Calculations on silver cadmium iodide (I-42m, No. 121) with HISS yield a mean atomic volume of 39.3 Å3/atom.

With SevenNet-l3i5 (machine-learned potential), we obtain for Hf2Sc2O7 (C2/m, No. 12) a ΔEf of -3.44 eV per atom.

With DFT-PBEsol, we obtain for SrMgBr2 (R-3m) a mean atomic volume of 43.9 Å3/atom.

With DFT-PBEsol, we obtain for NiPt4Co (P4/mmm, No. 123) a lowest zone-center optical phonon frequency (negative if imaginary) of 67.47 1/cm.

With rVV10, we obtain for In4SSe (C2/m, No. 12) a ΘD (elastic) of 163.7 K.

Calculations on VTi3C2N2 (P4mm, No. 99) with optB86b-vdW yield a D(E) averaged from about 0.2 eV below to about 0.2 eV above EF of 0.393 states/eV per atom.

With DFT-PBEsol, we obtain for Hf3Ge3N8 (R-3m, No. 166) (-1.5% biaxial strain parallel to (11-20)) a static εr of 25.1.

Calculations on RbO2Cl (Cmcm, No. 63) with r²SCANh yield a theoretical band gap Eg of 3.85 eV.

With DFT (r2SCAN), we obtain for Ta3HfV2C6 (P4mm) a D(E) averaged from about 0.4 eV below to about 0.4 eV above EF of 0.444 states/eV per atom.

With DFT-PBEsol, we obtain for ZrAg3F7 (Cm, No. 8) (remark: without LO-TO splitting) a highest phonon wavenumber at q = 0 (without LO–TO splitting) of 539 1/cm.

Experimentally, Se (trigonal, P3121) at ambient pressure has a highest zone-centre phonon of 237 cm⁻¹ (A1 mode, Raman scattering). Calculations on Se (C2/m) (at 4 GPa) with HSE06+D3(BJ) (remark: without LO-TO splitting) yield a highest phonon wavenumber at q = 0 (without LO–TO splitting) of 228 1/cm.

With DFT-PBEsol, we obtain for LaCuO3 (Ama2) a hole effective mass (harmonic mean over directions) of 2.816 mₑ, a G_VRH of 54.23 GPa, a VRH-averaged elastic modulus E of 142.2 GPa, a Poisson's ratio (Hill) of 0.311 and a longitudinal wave velocity of the polycrystalline aggregate of 5.690 km s⁻¹.

With DFT-PBEsol, we obtain for Zn3CdO4 (R3m, No. 160) a ΔEf of -1.32 eV per atom.

With hybrid DFT (HSE06), we obtain for IrLiSe2 (R-3m, No. 166) a mean atomic volume of 18.5 Å3/atom.

Calculations on MgSiPBi (I212121) with r²SCAN+D4+SOC (remark: doubtful: the gap is so narrow that the bands may be inverted) yield a CBM effective mass of 0.15 mₑ.

With HSEsol, we obtain for TiZrHf2O8 (Cmm2, No. 35) (+2.4% biaxial strain parallel to (001)) a mean atomic volume of 12.2 Å3/atom.

With DFT-PBEsol, we obtain for Ta2NbV3AsP5 (Cm) a ΔEf of -0.91 eV per atom.

With DFT-PBEsol, we obtain for SnCo2Ge2 (P-3m1, No. 164) a C33 of 325.1 GPa, a C44 of 51.39 GPa, a Poisson's ratio (Hill) of 0.358, a longitudinal wave velocity of the polycrystalline aggregate of 4.803 km s⁻¹, a transverse wave speed cT in a polycrystalline solid of 2.257 km s⁻¹ and a ΘD (elastic) of 306.6 K.

Calculations on Au2Pt4MnMgN2 (I4/mmm, No. 139) (lattice fixed to that of MgMnNi4Au2N2) with hybrid DFT (HSE06) yield a net magnetization of 0.38 μB/atom.

With DFT (r2SCAN), we obtain for Ag3Ni2Rh (P4/mmm, No. 123) a net magnetization of 0.29 μB/atom.

With DFT-PBEsol, we obtain for Si3CO8 (C2, No. 5) a longitudinal wave velocity of the polycrystalline aggregate of 6.083 km s⁻¹, a transverse wave speed cT in a polycrystalline solid of 4.318 km s⁻¹ and a ΘD (elastic) of 612.8 K.

In the lab, unstrained WMoS4 (alloy, P63/mmc) shows a band gap of 1.4 eV (photoluminescence at ambient conditions). Calculations on WMoS4 (P-6m2) (+3% biaxial strain in the (0001) plane) with vdW-DF3-opt2 yield a theoretical band gap Eg of 0.41 eV.

With DFT (r2SCAN), we obtain for MgRb2ICl3 (Immm, No. 71) a hole effective mass (harmonic mean over directions) of 1.315 mₑ and a max. Γ phonon freq. (computed cell) of 250.4 1/cm.

Calculations on AgAl3 (Cmcm) with DFT-PBEsol yield a D(E) averaged from about 0.2 eV below to about 0.2 eV above EF of 0.357 states/eV per atom.

Calculations on AuSbO4 (C2/c, No. 15) with DFT (r2SCAN) yield an average distance from the Sb site to its 4 nearest neighbors of 1.978 Å.

Calculations on Zn2ScSbO6 (R3, No. 146) with MACE-MPA-0 (machine-learned potential) yield a mean atomic volume of 11.5 Å3/atom.

With DFT-PBEsol, we obtain for Al3In2As5 (R3m, No. 160) a lowest zone-center optical phonon frequency (negative if imaginary) of 34.47 1/cm.

Calculations on BiCo4Mn4Sb3 (P-43m, No. 215) with DFT (r2SCAN) (remark: doubtful) yield a C44 of 57.27 GPa, a highest spin magnetic moment among all atomic sites of 3.886 Bohr magnetons, a Poisson's ratio (Hill) of 0.251, a longitudinal wave velocity of the polycrystalline aggregate of 4.541 km s⁻¹, a transverse wave speed cT in a polycrystalline solid of 2.619 km s⁻¹ and a ΘD (elastic) of 336.4 K.

As measured, unstrained ZnS (zinc blende, F-43m) has a band gap of 3.7 eV. Calculations on zinc sulfide (P6_3mc, No. 186) (under uniaxial strain of +1% in the [1-100] direction, other dimensions fixed) with hybrid DFT (HSE06) yield a theoretical minimum direct energy gap of 3.224 eV, an E_strain of 0.772 meV/atom and a longitudinal stress in uniaxial tension (+) or compression (−) of 1.242 GPa.

Calculations on SiSH2 (Cm, No. 8) with rVV10 yield a lowest zone-center optical phonon frequency (negative if imaginary) of 71.38 1/cm.

Calculations on Cu3Rh2 (R-3m, No. 166) with MACE-MPA-0 (machine-learned potential) yield a lowest zone-center optical phonon frequency (negative if imaginary) of 85.08 1/cm.

Calculations on AgPtSc2 (P4/mmm, No. 123) with MS2 (remark: doubtful) yield a D(E) averaged from about 0.2 eV below to about 0.2 eV above EF of 0.621 states/eV per atom.